Simulation summary

According to r2SCAN+D3(BJ), a sheet of InTe (P63/mmc) (1 layer) has a cleavage energy of 0.23 J m⁻².

At the PBE level, the (11-20) surface of WC-type NbN (P-6m2) (7.4 Å film) shows a surface energy of 2.84 J m⁻².

According to WC, elemental iron (Fm-3m, #225) has a density of electronic states g(E) within roughly 0.2 eV on either side of the Fermi level of 1.607 states/eV per atom and an average band velocity magnitude at EF of 3.769 10⁵ m/s.

At the PBEsol level, a Ge substitutional on P (site 2 of 3) in ordered AlP0.75Sb0.25 (P1, #1) (substituted fraction x = 1/12) shows a ΔE_sub of 1.83 eV.

At the PBEsol level, the (100) surface of Si2CN4 (Aea2, #41) (13.8 Å thick film) shows a surface energy of 1.32 J m⁻².

According to PBEsol, neutral antisite Zr on the Ti sublattice in Sr2ZrTiO6 (I4/m, #87) (40-atom supercell) has a calculated widest DOS gap near the Fermi level EF of 2.893 eV and a calculated energy gap between occupied and unoccupied states of 2.893 eV.

At the PBEsol level, CsMgF3 (Pm-3m) shows an ε(0) of 7.2.

According to LDA, the (11-20) surface of ordered Mg0.5Cd0.5Te (R3m, #160) (7.0 Å thick film) has a calculated electronic band gap of 1.75 eV.

According to vdW-DF-cx, the (10-10) surface of hcp nickel (4.2 Å thick film) has a density of electronic states g(E) within roughly 0.2 eV on either side of the Fermi level of 2.019 states/eV per atom, a spin polarisation in the vicinity of the Fermi level of -82.00 % and a maximum spin magnetic moment on a single atom of 0.691 Bohr magnetons.

According to PBEsol, ordered CdTe0.25Se0.75 (P63mc, #186) has an energy relative to the composition-weighted average of CdTe and CdSe in their P63mc forms of 7.152 meV/atom.

According to PBEsol, a neutral Ti-site vacancy (next to 2 Pt and 6 Si) in Ti4Pt3NiSi8 (Pm, #6) (32-atom supercell) has a density of electronic states g(E) within roughly 0.4 eV on either side of the Fermi level of 0.591 states/eV per atom.

At the PBE level, an In substitutional on Pb in A15 Nb3Pb (Pm-3n, #223) (doped with 12.5% indium) shows an a-axis length of 5.362 angstrom, an average of the 12 shortest interatomic distances from the doping site of 2.975 angstrom and a relative variation of the volume per atom of -0.330 %.

According to LAK, C15 ZrZn2 (remark: doubtful) has a density of electronic states g(E) within roughly 0.4 eV on either side of the Fermi level of 0.889 states/eV per atom.

According to PET-OMAD-S (machine-learned potential), a free-standing 2D crystal of Ta2MoWS8 has a mixing enthalpy ΔH_mix with respect to TaWS4 and TaMoS4 in the same 2D structure of -0.933 meV/atom.

At the r2SCAN level, palladium diarsenide (Pa-3, #205) shows an a-axis length of 6.029 angstrom, a density of 7.766 g/cc, a nearest-neighbor distance averaged over all atoms of 2.454 angstrom and a separation of the closest pair of atoms of 2.422 angstrom. In experiments on it, a = 5.986 Å and the density is 7.94 g/cm³ (pyrite, 298 K).

According to SCAN, a (100) surface slab of MoPt (~11 Å thick ({0001} of the parent hexagonal lattice), outermost Mo replaced by Re) has a density of electronic states g(E) within roughly 0.2 eV on either side of the Fermi level of 0.709 states/eV per atom.